Calculated properties

formula, space group, method, result, experiment
C14H14FeO7, P21, r2SCAN+rVV10, electron effective mass along the b axis 4.6 m0; electron m* (∥ a) 46 m0, -
open-framework Si (Si24), Cmcm, DFT (r2SCAN), electron m* (∥ a) 0.13 m0; electron effective mass along the b axis 0.76 m0; electron m* (∥ c) 2.5 m0, Si (Fd-3m): electron mass = 0.26 mₑ (a conductivity mass); Si (phase not stated): electron mass = 0.19 m_e (lowest value of the anisotropic mass)
CdC2O2N2H6I2, P-1, r2SCAN+rVV10, electron effective mass me* at 8° from a 0.55 m0; conduction-band effective mass at 16° to the b direction 2.1 m0; me* at 8° from the ab-plane normal 12 m0, -
FrAuBr3, I4/mmm, r2SCAN+rVV10, in-plane (ab) electron effective mass 0.13 m0, -
Ba2Sb3, P21/c, r2SCAN+rVV10, conduction-band effective mass at 12° from [10−1] 0.45 m0; conduction-band effective mass at 30° from [101] 0.53 m0; electron effective mass along the b axis 0.88 m0, -
RbCaZrF7, Cmcm, DFT (r2SCAN), electron m* (∥ c) 8.2 m0; electron effective mass along the b axis 22 m0; electron m* (∥ a) 41 m0, -
MgV2O4, P1, r2SCAN+U, conduction-band effective mass at 5° to the b direction 2.0 m0; effective mass of conduction electrons along a direction inclined 5° to the reciprocal lattice vector a* 7.1 m0, -
NaLi3Si6, Pnma, DFT (r2SCAN), electron effective mass along the b axis 0.61 m0; electron m* (∥ c) 0.83 m0; electron m* (∥ a) 1.8 m0, -
C22H30MnN12O8, P-1, r2SCAN+rVV10, effective mass of conduction electrons along a direction inclined 19° to the reciprocal lattice vector a* 14 m0; conduction-band effective mass at 12° to the b direction 29 m0, -
NaNd2OsO6, P21/c, DFT (r2SCAN), electron effective mass along the b axis 1.7 m0; me* at 5° from the ab-plane normal 13 m0, -
TlGdTe2, R-3m, r2SCAN+rVV10, in-plane (ab) electron effective mass 0.64 m0; electron m* (∥ c) 5.0 m0, -
Na3PdH5, P4/mbm, DFT (r2SCAN), in-plane (ab) electron effective mass 0.79 m0; electron m* (∥ c) 0.43 m0, -